{"compound": "Ga3La2Pd4Si", "space_group": "P-4m2", "method": "r²SCAN", "remark": "doubtful", "DOS within ~0.2 eV of EF [states/eV per atom]": 0.520}
{"compound": "AgCo4Ni3", "space_group": "C2/m", "method": "SOGGA", "DOS within ~0.2 eV of EF [states/eV per atom]": 1.214, "electron spin polarization in an energy window around EF [%]": -74.39, "largest on-site spin moment [μB]": 1.720}
{"compound": "Ba2GeO6Ta", "space_group": "P4/mmm", "method": "r²SCAN", "DOS within ~0.2 eV of EF [states/eV per atom]": 0.074, "polycrystalline shear modulus in the Voigt-Reuss-Hill approximation [GPa]": 90.91, "VRH Young's modulus [GPa]": 220.5, "elastic stiffness coefficient c11 [GPa]": 309.2, "elastic stiffness coefficient c12 [GPa]": 94.57, "elastic stiffness coefficient c13 [GPa]": 70.51}
{"compound": "BaCo2Si", "space_group": "P63/mmc", "system": "biaxial ε∥ = -1.2%, (0001) plane", "method": "GGA-PBEsol", "DOS within ~0.2 eV of EF [states/eV per atom]": 1.245, "electron spin polarization in an energy window around EF [%]": -52.84, "largest on-site spin moment [μB]": 0.699, "MAE (positive for easy axis) [meV per atom]": -0.022, "volumetric magnetocrystalline anisotropy Kmc (positive for easy axis, negative for easy plane) [MJ/m³]": -0.189, "orbital magnetic moment μL of the most magnetic species [μB]": 0.027}
{"compound": "CaCuSb", "space_group": "P63/mmc", "method": "r2SCAN+rVV10", "DOS within ~0.2 eV of EF [states/eV per atom]": 0.126}
{"compound": "FeCo3N", "space_group": "Pm-3m", "system": "+2.4% uniaxial strain along [110], other dimensions held", "method": "SCAN", "DOS within ~0.2 eV of EF [states/eV per atom]": 0.595, "electron spin polarization in an energy window around EF [%]": -75.75, "largest on-site spin moment [μB]": 3.236}
{"compound": "Cu2Ga4In", "space_group": "C2/m", "method": "optB88-vdW", "DOS within ~0.2 eV of EF [states/eV per atom]": 0.323}
{"compound": "Co5Mn2Pd", "space_group": "R3m", "method": "GGA-PBEsol", "DOS within ~0.2 eV of EF [states/eV per atom]": 1.193, "electron spin polarization in an energy window around EF [%]": -43.65, "largest on-site spin moment [μB]": 1.701}
{"compound": "CSiSn3", "space_group": "Ima2", "method": "LDA", "remark": "doubtful", "DOS within ~0.2 eV of EF [states/eV per atom]": 0.299}
{"compound": "Ca2GaPd6", "space_group": "C2/m", "system": "uniaxial ε_[100] = +2%, ε⊥ = 0", "method": "r²SCAN", "DOS within ~0.2 eV of EF [states/eV per atom]": 0.322, "strain energy per atom [meV per atom]": 3.476, "uniaxial stress (+ tensile, − compressive) [GPa]": 3.003}
{"compound": "Ni2AgSn", "space_group": "Ama2", "system": "at 4 GPa", "method": "LDA", "DOS within ~0.2 eV of EF [states/eV per atom]": 0.636}
{"compound": "Fe3Si (triiron silicide)", "space_group": "Fm-3m", "method": "GGA-PBEsol", "DOS within ~0.2 eV of EF [states/eV per atom]": 0.906, "avg. Fermi velocity vF [10⁵ m/s]": 2.090, "electron spin polarization in an energy window around EF [%]": 13.46, "polycrystalline shear modulus in the Voigt-Reuss-Hill approximation [GPa]": 111.6, "VRH Young's modulus [GPa]": 287.6, "elastic stiffness coefficient c11 [GPa]": 310.4, "expt.": "shear modulus 88 GPa (experimental value quoted from Rausch and Kayser), Young's modulus 228 GPa (experimental value quoted from Rausch and Kayser), C11 232 GPa (single crystal, 293 K, ultrasonic)"}